First-principles data

r2SCAN meta-GGA run on PdNi7Si8 in Cm, #8 finished: electronic DOS in a window of about ±0.4 eV centered on the Fermi energy = 0.274 states/eV per atom
GGA-PBEsol run on FeCo6Pt7 in C2/m, +3% biaxial strain in the (001) plane, other dimensions held finished: total magnetic moment per atom = 1.2 μB per atom
GGA-PBEsol run on Pt3NiGe4 in Pm, #6 finished: electronic DOS in a window of about ±0.2 eV centered on the Fermi energy = 0.303 states/eV per atom, polycrystalline shear modulus in the Voigt-Reuss-Hill approximation = 63.78 GPa, Hill-averaged Young's modulus = 169.2 GPa, Poisson's ratio from the Hill-averaged bulk and shear moduli = 0.327, longitudinal acoustic velocity (polycrystalline average) = 4.444 km/s, transverse elastic wave velocity in the polycrystal = 2.254 km/s
PET-OMat-S (machine-learned potential) run on NbCo4Al5 in P4/mmm, #123 finished: polycrystalline shear modulus in the Voigt-Reuss-Hill approximation = 99.73 GPa, Hill-averaged Young's modulus = 249.5 GPa, elastic tensor component C11 = 275.6 GPa, elastic tensor component C12 = 105.8 GPa, elastic tensor component C13 = 123.7 GPa, elastic tensor component C33 = 245.5 GPa
r2SCAN meta-GGA run on Mg2CdZnO4 in P3m1, -1.2% biaxial strain in the (0001) plane finished: calculated band-gap energy = 1.2 eV
WC run on HgZn3Se3Te in P3m1, #156 (remark: doubtful: it includes the strain energy of another functional's geometry) finished: heat of formation = -0.5 eV atom⁻¹
r2SCAN meta-GGA run on Pt7Pb in Fm-3m, #225, in the unit cell of Pt7Ge finished: electronic DOS in a window of about ±0.2 eV centered on the Fermi energy = 1.019 states/eV per atom, polycrystalline shear modulus in the Voigt-Reuss-Hill approximation = 63.21 GPa, Hill-averaged Young's modulus = 177.8 GPa, elastic tensor component C11 = 380.4 GPa, elastic tensor component C12 = 283.0 GPa, elastic tensor component C44 = 75.23 GPa
rev-vdW-DF2 run on SbAlPAs in R3m, #160 finished: volume = 24 A^3/atom
DFT-LDA run on HfZr2Rh3 in Immm finished: electronic DOS in a window of about ±0.2 eV centered on the Fermi energy = 0.471 states/eV per atom
r2SCAN meta-GGA run on TiW2CrN4 in P3m1, #156, -1.2% biaxial strain parallel to (0001) finished: electronic DOS in a window of about ±0.4 eV centered on the Fermi energy = 0.501 states/eV per atom, total energy per atom referenced to zero strain = 6.973 meV/atom, mean biaxial stress (tension positive) = -9.725 GPa
HSE06 hybrid DFT run on Pb2ZnWO6 (lead zinc tungstate) in I4/m, #87, under 3 GPa finished: volumetric strain = -1.879 %
MS2 run on Cs2KVI6 in Fm-3m, #225 (remark: doubtful: it includes the strain energy of another functional's geometry) finished: heat of formation = -1.3 eV atom⁻¹
N12 run on VCuIn2 in P4/mmm, #123 finished: heat of formation = 0.1 eV atom⁻¹
MS2 run on Fr2CuCl5 in P4/mmm, #123 (remark: doubtful: it includes the strain energy of another functional's geometry) finished: heat of formation = -1.3 eV atom⁻¹
r2SCAN meta-GGA run on Nb2Co2Al in Immm, #71 finished: mass density = 7.709 g/cm³, mean nearest-neighbour distance = 2.410 Å, length of lattice vector a = 3.906 Å, unit-cell edge length b = 4.990 Å, c-axis length = 7.308 Å, avg. NN distance at the Nb site (11 neighbors) = 2.781 Å
HSE06 hybrid DFT run on Cu2CaGeTe4 in I-4, #82 (remark: doubtful) finished: me* = 0.13 m_e
HSE06 hybrid DFT run on ZnGa2S2TeSe in P1, #1 finished: calculated band-gap energy = 2.5 eV
r²SCAN+D3(BJ) run on In3CuO in P4/mbm, #127, in the unit cell of Sc3CuO finished: calculated band-gap energy = 0.0 eV
BEEF-vdW run on VAg2 in Cmcm, #63 finished: total magnetic moment per atom = 0.0 μB per atom
r2SCAN meta-GGA run on PbCdSe2 in P63mc finished: me* = 0.29 m_e
PET-OMat-S (machine-learned potential) run on TaAl2C2 in P63/mmc, #194 (remark: without LO-TO splitting) finished: top zone-centre optical mode = 624 cm^-1
revTPSS run on TaPd6Al in P4/mmm, #123, uniaxial ε_[001] = +2%, ε⊥ = 0 finished: calculated band-gap energy = 0.0 eV
r2SCAN meta-GGA run on Sc2Ni9Ga in P4/mmm, #123 finished: calculated band-gap energy = 0.0 eV
GGA-PBEsol run on AuAg2Sn2 in Pmma, #51 finished: heat of formation = 0.0 eV atom⁻¹
r2SCAN meta-GGA run on InGa3N4 in R3m finished: calculated lowest direct bandgap = 0.909 eV; vs experimental value: In0.25Ga0.75N (alloy, wurtzite, P63mc): band gap = 2.71 eV (film, spectroscopic ellipsometry)
r2SCAN meta-GGA run on Pd5Sn2 in P4/mmm, #123 finished: lowest zone-center optical phonon frequency (negative if imaginary) = 90.03 cm^-1
PBEsol+DMFT run on Pd2Se3 in R-3m, #166 finished: largest persistent d-electron local moment in the paramagnet = 0.029 μB, maximum instantaneous local moment of a d shell = 0.957 μB, mass enhancement factor = 1.032
GGA-PBEsol run on Ta2RuCo3 in R-3m, #166 finished: volume = 13 A^3/atom
r²SCAN+D3(BJ) run on C16H2Br2F10N4 in P-1, #2, under 6 GPa finished: me* = 3.01 m_e
GGA-PBEsol run on Ag5SbS4 in C2/m, #12, -2% uniaxial deformation along [100] finished: volume = 19 A^3/atom; vs experimental value: unstrained Ag5SbS4 (Cmc21): volume = 21.06 Å³/atom (diffraction)
GGA-PBEsol run on CoRhNiAg in Cmm2, on the lattice of RuRhNiAg finished: mean nearest-neighbour distance = 2.481 Å, avg. NN distance at the Co site (12 neighbors) = 2.678 Å
GGA-PBEsol run on CrIrZn4 in C2/m, #12 (remark: not the ground state) finished: bulk modulus B = 153 GPa